Computed values

At the r2SCAN+rVV10 level, monoclinic RbNaZnTe2 [C2/m] (remark: without LO-TO splitting) shows a maximum zone-center phonon frequency (no LO-TO splitting) of 238 cm^-1.
According to r2SCAN+D4, averaged at 300 K, orthorhombic BiCdO2Br [Cmcm] has an average hole effective mass of 1.52 m_0.
At the r2SCAN level, trigonal Ti2BC [P-3m1] shows a ρ of 4.60 g/cm3, a decomposition energy ΔEd (compound minus competing phases) of 47 meV/atom, a cohesive energy of 6.73 eV/atom and a D(EF) of 0.46 per eV per atom.
According to r2SCAN, monoclinic Dy2Sc3S6 [C2/m] has a shear elastic modulus of 55 GPa and a Young modulus of 135 GPa.
At the r2SCAN level, tetragonal NaSrHg2 [P4/mmm] shows a ρ of 7.61 g/cm3, a decomposition energy ΔEd (compound minus competing phases) of 40 meV/atom, a cohesive energy of 1.34 eV/atom and a D(EF) of 0.65 per eV per atom.
According to PBEsol, Ba2Bi [I4/mmm] has a mean atomic volume of 43.0 Å^3/atom.
At the full matrix elements in PBEsol, on HSE06's bands level, CuBS2 [I-42d] (carriers: electrons) shows a μe from full e–ph matrix elements of 810 cm2/V·s.
At the PBE level, Li2CuAl2 [I41/amd] shows a ΔHf of -0.09 eV/atom.
At the PBEsol+DMFT at 600 K, paramagnetic level, tetragonal CrSI [P4_2/mmc] (double counting: following, kelvin: 600) shows a DMFT bandgap Eg in the PM phase of 0.6 eV, a largest long-lived local moment of the paramagnet along a single axis from dynamical mean-field theory of 3.2 μ_B and a maximum root-mean-square z component of the instantaneous local moment in DMFT of 3.37 μ_B.
According to HSE06, tetragonal Ta2O3F4 [P4/m] has a mean atomic volume of 16.9 Å^3/atom.
According to r2SCAN, rhombohedral ScSn2TaO6 [R3m] has a ρ of 6.72 g/cm3, a decomposition energy ΔEd (compound minus competing phases) of 129 meV/atom and a cohesive energy of 6.08 eV/atom.
At the HSE06 level, orthorhombic ordered GaSe0.5S0.5 [Pnma] shows a theoretical band-gap energy of 2.12 eV.
At the r2SCAN level, orthorhombic lead(II) titanate [Amm2] shows a ΔHf of -2.53 eV/atom. Experiment gives PbTiO3 (distorted CaTiO3 type, P4mm) a formation enthalpy of -286.5 kcal/mol (298 K).
At the rev-vdW-DF2 level, trigonal AgNb2S4 [P3m1] shows a ρ of 5.35 g/cm3, a decomposition energy ΔEd (compound minus competing phases) of 11 meV/atom and a D(EF) of 0.45 per eV per atom.
According to evGW0 from r2SCAN, CsHBr2 [Immm] has a minimum direct band gap (evGW0) of 7.57 eV.
According to PBEsol, trigonal Mg2Zr2C [P-3m1] has a 300 K nanowire resistivity for a square cross section 8 nm on a side of 35.2 μΩ·cm.
At the r2SCAN level, hexagonal Cs6MgC48 [P6/mmm] shows a ΔHf of -0.05 eV/atom.
According to rev-vdW-DF2, RaAc2Te3S3 [Pmmn] has a magnetic moment of 0.00 μB per atom.
At the r2SCAN+rVV10 level, rhombohedral TlAsTe2 [R-3m] shows a theoretical smallest direct gap of 0.47 eV.
At the r2SCAN level, La3Ga5ZrO14 [P321] shows a hydrostatic piezoelectric coefficient dh of 0.0 pC/N, a maximum shear piezoelectric coefficient of 5.2 pC/N and a maximum thickness-shear electromechanical coupling coefficient k² of 0.7 %.
According to r2SCAN, SrPd2Ga [R-3m] has a decomposition energy ΔEd (compound minus competing phases) of 33 meV/atom and a D(EF) of 0.44 per eV per atom.
At the r2SCAN+rVV10 level, Mg5Zn3Ta4O18 [P3] shows a ρ of 6.86 g/cm3, a decomposition energy ΔEd (compound minus competing phases) of 13 meV/atom and a cohesive energy of 6.14 eV/atom.
According to r2SCAN with independent particles and HSE06's gap, at 589 nm, hexagonal Zn4Al4Mo3O16 [P6_3mc] has a birefringence Δn at 589 nm for a photon energy below the direct gap of 0.332 and an index of refraction at λ = 589 nm (if hν is below the direct bandgap) of 2.33.
According to PBE, trigonal YBeBr [P-3m1] has a mean atomic volume of 25.5 Å^3/atom.
At the HSE06 level, double perovskite barium yttrium niobate shows a mean atomic volume of 15.0 Å^3/atom. In the lab, it shows a volume of 14.99 Å³/atom (diffraction).
At the r2SCAN level, tetragonal LiCaFeAs2 [P4/nmm] shows a maximum local moment m_max of 2.38 μ_B, a magnetization of 0.00 T, an unsigned degree of spin polarisation at EF of 0.0 % and an energy of the lowest non-ferromagnetic order relative to the ferromagnetic state of -30 meV per magnetic atom.
According to optB86b-vdW, α-yttrium sulfofluoride [P4/nmm] has a mean atomic volume of 16.1 Å^3/atom. Experimentally, YSF (P63/mmc) has a volume of 19.88 Å³/atom (diffraction).
At the r2SCAN level, trigonal BaCdSbH [P3m1] shows a ρ of 5.93 g/cm3 and a cohesive energy of 2.76 eV/atom.
According to r2SCAN, TiAsTe [Immm] has a room-temperature resistivity of 51.3 μΩ·cm.
According to r2SCAN+rVV10, monoclinic stannous monofluorophosphate [P2_1/c] has a mean atomic volume of 14.5 Å^3/atom. Measurements on it find a volume of 14.88 Å³/atom (diffraction).
According to r2SCAN, cubic Li2Sb [Fm-3m] has a ρ of 3.29 g/cm3, a decomposition energy ΔEd (compound minus competing phases) of 214 meV/atom, a cohesive energy of 2.35 eV/atom and a D(EF) of 0.69 per eV per atom. As measured, Li2Sb (Mg2Ga type, P-62c) has a density of 3.79 g/cm³ (directly measured density).
At the r2SCAN+U level, trigonal LiInMo3O8 [P3m1] shows a ρ of 6.23 g/cm3 and a decomposition energy ΔEd (compound minus competing phases) of 72 meV/atom.